PtPdSi₂ (010) surface (space group Pmc2₁), 12.0 Å thin film
functional: RPBE
work function: 4.44 eV

PdZnAl₄ (space group I422)
functional: PW91
density of states within about 0.4 eV of the Fermi level: 0.349 states/eV per atom

α-Ti (0001) surface, 20.9 Å thin film
functional: PBEsol
work function: 4.52 eV
expt.: work function = 4.6 eV ((0001) face)

rutile-type SiO₂ (100) surface, 12.6 Å thin film
functional: PBE
ionization energy: 8.56 eV
expt.: SiO2 (amorphous): ionisation energy = 9.4 eV

spinel CdIn₂O₄
functional: PBE
remark: doubtful
hole mass (harmonic mean over directions): 2.764 m_e

TaWMo₂Se₈ (space group P3m1), Bi replacing Se (site 5 of 8), 1 of 24 replaced
functional: PBE+D3(BJ)
density of states within about 0.4 eV of the Fermi level: 0.192 states/eV per atom

Sb₂Se₃ (space group Pnma)
functional: rSCAN
calculated smallest direct gap: 1.013 eV
expt.: smallest direct gap = 1.17 eV (orthorhombic, 298 K)

VMoB₄ (space group Pmmm), W replacing vanadium, 1 of 4 replaced
functional: LDA
density of states within about 0.4 eV of the Fermi level: 0.467 states/eV per atom

calcite CaCO3 (space group R-3c), neutral C vacancy, 40-atom cell, from the pure elements
functional: PBEsol
formation energy: 6.64 eV

Mn2ZnAl (space group P4/mmm)
functional: PBE
lattice constant a: 2.739 Å
lattice constant c: 7.103 Å
density: 6.301 g/cm³
mean distance to the nearest neighbour: 2.624 Å
shortest distance between two atoms: 2.620 Å

CaBGeP, (100)-oriented slab, ca. 8 Å thick, in the ordered crystal's own setting, outermost Ge sites occupied by Zr
functional: LDA
ionization energy: 3.43 eV

InGa3P4 (space group Cm), (010) surface, 9.8 Å film
functional: PBEsol
electron affinity: 4.36 eV

corundum-type Ti₂O₃ (0001) surface, 4.7 Å thin film
functional: LDA
density of states within about 0.2 eV of the Fermi level: 0.652 states/eV per atom

wurtzite MgTe (112̄0) surface (space group P6₃mc), 9.1 Å thin film
functional: LDA
remark: doubtful: it includes the strain energy of another functional's geometry
surface energy: 0.39 J/m2

CSi3 (space group R-3)
functional: PBEsol
remark: doubtful
density of states within about 0.4 eV of the Fermi level: 0.140 states/eV per atom

InAlO₃ (space group P6₃/mmc), neutral missing In atom, 30 atoms/cell
functional: PBE
mean outward shift of the defect site's first shell of neighbours: 0.233 Å
largest shift of a host atom: 0.234 Å

FeCo, (110)-oriented slab, ≈10 Å thick, Co → Ti substitution at the outermost Co sites
functional: PBEsol
remark: doubtful
calculated band gap: 0.00 eV

ScHf₂ZrN (space group Cmcm)
functional: revTPSS
remark: doubtful: it includes the strain energy of another functional's geometry
energy of mixing from ScZr3N and ScHf3N in the Cmcm structure: -15.10 meV/atom

CdI2-type FeBr₂ (space group P3̄m1), 2D sheet, 4-layer slab
functional: rev-vdW-DF2
mean distance to the nearest neighbour: 2.602 Å
height between the outermost atoms: 21.73 Å
mean spacing of the layers: 6.238 Å

Fe (space group R3̄m), biaxially strained by +4.5% in the (111) plane
functional: PBEsol
lattice constant a: 4.115 Å
lattice constant c: 2.371 Å

Fe₂Co₃ (001) surface (space group I4/mmm), 21.2 Å thin film
functional: PBE
surface energy: 2.34 J/m2

WMo (010) surface (space group Cmmm), 8.9 Å thin film
functional: PBEsol
surface energy: 3.33 J/m2

4Hc-TaSe2 (space group P63mc), sheet, 1 layer
functional: rev-vdW-DF2
remark: doubtful: it includes the strain energy of another functional's geometry
formation energy: -0.74 eV/atom

Na₂MgSiO₄ (space group Pc)
functional: MACE-MPA-0 (machine-learned potential)
volume: 13.2 Å³/atom
expt.: volume = 12.65 Å³/atom (diffraction)

Th₂Ga (100) surface (space group I4/mcm), 11.2 Å thin film
functional: PBEsol
work function: 3.05 eV

ZrTaC2 (space group P4/mmm), (110) surface, 6.8 Å film
functional: PBEsol
calculated band gap: 0.00 eV

TiTaAl₆ (space group P4/mmm), Sn replacing Al (next to 8 Al, 2 Ta and 2 Ti), 1 of 24 replaced
functional: r2SCAN
lattice constant a: 3.841 Å
lattice constant c: 8.580 Å
mean distance from the doped site to its 12 nearest neighbours: 2.882 Å
change in volume per atom: 1.258 %

FePtSb (space group P-62m)
functional: PBE
formation energy: 0.12 eV/atom

2H-SnS₂ (space group P3̄m1), 2D sheet, 4-layer slab
functional: HSE06
ionization energy: 7.23 eV
expt.: SnS2 (P-3m1): ionisation energy = 6.44 eV (single crystal, 300 K, slight surface contamination, possible band bending, XPS)

GeSiO₄ (space group P4̄2₁m), neutral missing Ge atom, 24-atom cell, μi = μi(pure element)
functional: PBEsol
formation energy: 10.96 eV

SnGeSeTe (space group P4mm)
functional: HSE06@PBE
remark: doubtful: the step to a band edge, which was taken from another method's bands, may not hold here
calculated smallest direct gap: 0.449 eV

ZrGa3 (space group I4/mmm), (100) surface, 5.8 Å film
functional: LDA
density of states within about 0.2 eV of the Fermi level: 0.655 states/eV per atom